Simulation summary

formula & space group & system & theory & remark & result & observed \\
\hline
ThPt2Ge2 & P4/nmm & - & AM05 & - & density of states within about 0.2 eV of the Fermi energy 0.397 states/eV per atom & - \\
Nb$_{3}$Mo$_{3}$AgAl intermetallic & Pmm2 & - & WC & - & density of states within about 0.2 eV of the Fermi energy 1.086 states/eV per atom & - \\
TaVSe$_{5}$ (tantalum vanadium selenide) & I4mm & at 2 GPa & DFT (PBE) & - & density of states within about 0.2 eV of the Fermi energy 0.652 states/eV per atom & - \\
TiTaSiGe & Pmmm & -2% biaxial strain in the (001) plane & DFT (PBEsol) & - & density of states within about 0.2 eV of the Fermi energy 0.479 states/eV per atom; E(ε) − E(0) 8.005 meV atom⁻¹; average in-plane normal stress (+ tensile, − compressive) -3.871 GPa & - \\
Na$_{6}$ZnTl$_{2}$ intermetallic & C2/m & - & RPBE & - & density of states within about 0.2 eV of the Fermi energy 0.406 states/eV per atom & - \\
MoO$_{2}$Se & P4/mmm & at 15 GPa & revPBE & doubtful & density of states within about 0.2 eV of the Fermi energy 0.163 states/eV per atom; average band velocity magnitude at E$_{F}$ 4.768 10⁵ m/s & - \\
Pt$_{2}$NiCu$_{3}$ intermetallic & P$\bar{3}$m1 & +1% biaxial strain in the (0001) plane & DFT (PBEsol) & - & density of states within about 0.2 eV of the Fermi energy 0.871 states/eV per atom; spin polarisation of the electronic states near the Fermi level -51.62 %; largest local magnetic moment (spin contribution) 0.737 μ_B & - \\
Ba$_{2}$VNbO$_{6}$ (barium vanadium niobium oxide) & P4/mmm & +0.75% uniaxial strain along [001] & DFT (PBEsol) & - & density of states within about 0.2 eV of the Fermi energy 0.286 states/eV per atom; spin polarisation of the electronic states near the Fermi level 38.44 %; E(ε) − E(0) 0.476 meV atom⁻¹; σ (uniaxial, tension positive) 1.823 GPa & - \\
NiAs-type NiTe & P63/mmc & -3% uniaxial strain along [0001] & DFT (PBEsol) & - & density of states within about 0.2 eV of the Fermi energy 0.608 states/eV per atom; E(ε) − E(0) 6.939 meV atom⁻¹; σ (uniaxial, tension positive) -4.186 GPa & - \\
ordered NbAs$_{0.5}$P$_{0.5}$ & Imm2 & +1% biaxial strain in the (001) plane & AM05 & doubtful & density of states within about 0.2 eV of the Fermi energy 0.172 states/eV per atom & - \\
RhCu intermetallic & Pmma & - & PBE+D2 & - & density of states within about 0.2 eV of the Fermi energy 1.438 states/eV per atom; average band velocity magnitude at E$_{F}$ 2.367 10⁵ m/s; spin polarisation of the electronic states near the Fermi level -6.02 %; largest local magnetic moment (spin contribution) 0.484 μ_B & - \\
Sn7C & Amm2 & - & DFT (PBEsol) & - & density of states within about 0.2 eV of the Fermi energy 0.287 states/eV per atom & - \\
SbO$_{2}$ & P4$_{2}$/mnm & on the lattice of BiO2 & rVV10 & - & density of states within about 0.2 eV of the Fermi energy 0.359 states/eV per atom & - \\
WF$_{3}$ (tungsten fluoride) & R$\bar{3}$c & - & r2SCAN meta-GGA & - & density of states within about 0.2 eV of the Fermi energy 1.002 states/eV per atom & - \\
Sc6Cr2CN & Fm-3m & - & r2SCAN meta-GGA & - & density of states within about 0.2 eV of the Fermi energy 0.432 states/eV per atom; spin polarisation of the electronic states near the Fermi level 27.27 %; largest local magnetic moment (spin contribution) 4.210 μ_B & - \\
Ni$_{3}$Al$_{4}$ intermetallic & C2/m & +2% uniaxial strain along [010], other dimensions held & DFT (PBE) & - & density of states within about 0.2 eV of the Fermi energy 0.507 states/eV per atom & - \\
fluorite-type AuIn$_{2}$ & - & +1% biaxial strain in the (001) plane, other dimensions held & DFT (PBEsol) & - & density of states within about 0.2 eV of the Fermi energy 0.352 states/eV per atom; average band velocity magnitude at E$_{F}$ 11.30 10⁵ m/s; E(ε) − E(0) 1.753 meV atom⁻¹; average in-plane normal stress (+ tensile, − compressive) 1.496 GPa & - \\
Hf$_{2}$TiCrN$_{4}$ (hafnium titanium chromium nitride) & P2/m & - & DFT (PBE) & - & density of states within about 0.2 eV of the Fermi energy 0.411 states/eV per atom; spin polarisation of the electronic states near the Fermi level -14.72 %; largest local magnetic moment (spin contribution) 1.542 μ_B & - \\
P$_{4}$Te$_{3}$ & R$\bar{3}$m & - & PBE+D3(BJ) & doubtful & density of states within about 0.2 eV of the Fermi energy 0.179 states/eV per atom & - \\
Co$_{3}$NiCu intermetallic & R3m & +1.6% uniaxial strain along [0001] & DFT (PBEsol) & - & density of states within about 0.2 eV of the Fermi energy 0.905 states/eV per atom; spin polarisation of the electronic states near the Fermi level -65.08 %; largest local magnetic moment (spin contribution) 1.712 μ_B; E(ε) − E(0) 2.485 meV atom⁻¹ & - \\
Nb2S3Se & P3m1 & - & LDA (VWN) & - & density of states within about 0.2 eV of the Fermi energy 0.886 states/eV per atom & - \\
ferrite (Fe) & - & - & DFT (PBEsol) & - & density of states within about 0.2 eV of the Fermi energy 0.964 states/eV per atom; average band velocity magnitude at E$_{F}$ 3.973 10⁵ m/s; spin polarisation of the electronic states near the Fermi level 46.92 %; largest local magnetic moment (spin contribution) 2.225 μ_B & ordered moment 2.2 μB (for Fe, by neutron scattering) \\
Ni$_{5}$Zn$_{4}$Ga intermetallic & P4/m & -2.4% uniaxial strain along [001] & r2SCAN meta-GGA & - & density of states within about 0.2 eV of the Fermi energy 0.425 states/eV per atom; E(ε) − E(0) 2.256 meV atom⁻¹; σ (uniaxial, tension positive) -3.106 GPa & - \\
ordered Ge$_{0.5}$Sn$_{0.5}$TiC & P3m1 & - & DFT-LDA & - & density of states within about 0.2 eV of the Fermi energy 0.468 states/eV per atom & - \\